orthorhombic InAl₂BP₄ in Amm2, orthorhombic was studied in r2SCAN meta-GGA, where its bulk modulus B0 equals 89 GPa.
Within HSE06 hybrid DFT, tetragonal CdF₂ (cadmium fluoride) in P4₂/mnm, tetragonal is found to have a calculated smallest direct gap of 4.978 eV. Experiment gives CdF2 (Fm-3m) a smallest direct gap of 8.4 eV.
tetragonal La₂PoTe in P4/mmm, tetragonal was studied in WC, where its electronic density of states near the Fermi level (within about 0.4 eV) equals 0.765 states/eV per atom.
Co substituting for Ni in Zr2Ti3Ni2 in C2/m (1 in 8) was studied in r2SCAN meta-GGA, where its a-axis length equals 10.27 Å, its b-axis length equals 3.962 Å, its length of lattice vector c equals 6.659 Å, its average distance from the impurity site to the 10 nearest atoms equals 2.702 Å and its per-atom volume change ΔV/V0 equals -0.284 %.
Within HISS, the (100) facet of tetragonal BaLaFeO₄ (barium lanthanum iron oxide) in I4mm, tetragonal (5.6 Å thin film) is found to have a maximum spin magnetic moment on a single atom of 4.152 μB.
The point defect Ti_Sn in orthorhombic CuSbSnS₄ in Imma, orthorhombic (substitution level 1/4) was studied in r2SCAN+SOC, where its electronic density of states near the Fermi level (within about 0.4 eV) equals 0.233 states/eV per atom.
Within r2SCAN+rVV10, the neutral point defect V_I (4-fold site) in tetragonal Li₂TlI₃ (lithium thallium iodide) in P4̄m2, tetragonal (simulation box of 48 atoms) is found to have a calculated largest energy gap near the Fermi level of 3.144 eV.
The point defect Hf_Sc in tetragonal ScAg₂Sb (scandium silver antimonide) in P4/mmm, tetragonal (substitution level 1/8) was studied in HSE06 hybrid DFT, where its electronic density of states near the Fermi level (within about 0.4 eV) equals 0.233 states/eV per atom.